Formula, Symmetry, Case, Functional, Remark, Mean atomic volume [Å³ per atom], expt.
CdI2-type Se2Sn, -, -, optB88-vdW, -, 26.8, volume 25.64 Å³/atom (diffraction)
Ca2Pt4AgSb3, P-4m2, -, DFT (r2SCAN), -, 22.0, -
Zr2PtNi intermetallic, P2_1/m, -, DFT (r2SCAN), -, 17.9, -
Ni5Cu2Au2, Immm, +1% biaxial strain in the (001) plane, DFT (PBEsol), -, 12.2, -
Tl3ErV2O8, P-3m1, -, PET-OMat-S (machine-learned potential), -, 17.7, -
hafnium zinc gallium nitride Hf4ZnGaN2, P-6m2, +3% uniaxial strain along [11-20], DFT (PBEsol), -, 15.3, -
S7SeSn3Ti, R3m, +2% uniaxial strain along [0001], DFT (PBEsol), -, 22.9, -
HfTe2, P-3m1, -, PET-OMAD-S (machine-learned potential), -, 29.0, -
CdGeO6Te, P312, -, DFT (r2SCAN), -, 12.0, -
Hg3Mg3Se4Te2, P3m1, at 1 GPa, hybrid DFT (HSE06), -, 29.4, -
BaCaCuGe3Zn4, P-4m2, -, DFT (PBEsol), -, 19.2, -
TaVPd intermetallic, P4mm, -, DFT (r2SCAN), -, 15.5, -
AsAuSe, P2_1/m, at 3 GPa, DFT (LDA), -, 19.3, -
Sc3Cd2In intermetallic, P4/mmm, -, DFT (r2SCAN), -, 22.1, -
NiGe2, C2/m, -, DFT (r2SCAN), -, 15.0, -
CdGaLiSe4Zn, I-4, -, DFT (r2SCAN), -, 24.5, -
Ge2Si, P-62m, -, MS-B86bl, -, 17.7, -
SeTe2, P-3m1, -, r2SCAN+D3(BJ), -, 28.2, -
cesium lead antimonide CsPbSb, P6_3mc, -, DFT (r2SCAN), -, 43.9, -
Ta2W3C2N3, Amm2, -, DFT (r2SCAN), -, 10.6, -
X2-O5Sc2Si, -, +1.5% biaxial strain in the (001) plane, DFT (PBEsol), -, 11.7, -
zinc indium oxide ZnIn2O4, Cmcm, -, DFT (r2SCAN), -, 11.7, -
TiMnPd6, P4/mmm, at 10 GPa, DFT (PBEsol), -, 13.7, -
NbSbTe, P4/nmm, -, DFT (LDA), -, 22.5, -
scandium tungsten oxide Sc6WO12, R-3, -1.2% biaxial strain in the (0001) plane, hybrid DFT (HSE06), -, 11.2, unstrained Sc6WO12 (R-3): volume 11.66 Å³/atom (diffraction)
Co4Ni3, I4/mmm, -, DFT (r2SCAN), -, 10.7, -
F, R-3m, at 4 GPa, r2SCAN+D3(BJ), doubtful: two programs disagree under rVV10, 11.3, -
GePb4Sn, P3m1, -, DFT (r2SCAN), -, 37.5, -
W2Mo5 intermetallic, I4/mmm, -, r2SCAN+SOC, -, 15.7, -
Mg3Pd4Hg2 intermetallic, P-3m1, -, DFT (PBEsol), -, 16.6, -
zinc-blende ZnSe, F-43m, -, PET-MAD-S 1.6 (machine-learned potential), -, 22.7, volume 22.76 Å³/atom (diffraction)
cobalt palladium platinum telluride CoPd2PtTe6, R-3, at 0.5 GPa, r2SCAN+rVV10, -, 22.7, -